Within r2SCAN+rVV10, Tl2Mg3Se4 (space group Ibam) is found to have a computed band gap of 2.38 eV.
As measured, Tl2AgI3 (R-3) has a volume of 34.87 Å³/atom (diffraction). Within r2SCAN+rVV10, Tl2AgI3 (space group R-3) is found to have a volume of 34.4 Å³/atom.
Within r2SCAN+rVV10, K2Pb2TeSe2 (space group C2/c) is found to have a magnetic moment of 0.00 μB/atom.
Cs2CrBr4 (space group P4/mmm) was studied in r2SCAN+U+rVV10, where its computed band gap equals 2.79 eV.
Within r²SCAN, Y6NiCd2 (space group Immm) is found to have a density of 5.48 g/cm³, an energy above competing phases of 54 meV/atom, a cohesive energy of 3.74 eV/atom and a states at Fermi level of 1.05 per eV per atom.
In experiments on AgInS2 (phase not stated), the band gap is 1.9 eV (300 K, thermal gap). AgInS2 (space group R-3m) was studied in HSE06, where its computed band gap equals 0.86 eV.
Within r2SCAN+rVV10, Mg2In2Se5 (space group P1) is found to have a volume of 27.8 Å³/atom.
Within PBE, LuPt2Sb (space group P63/mmc) is found to have a computed band gap of 0.00 eV.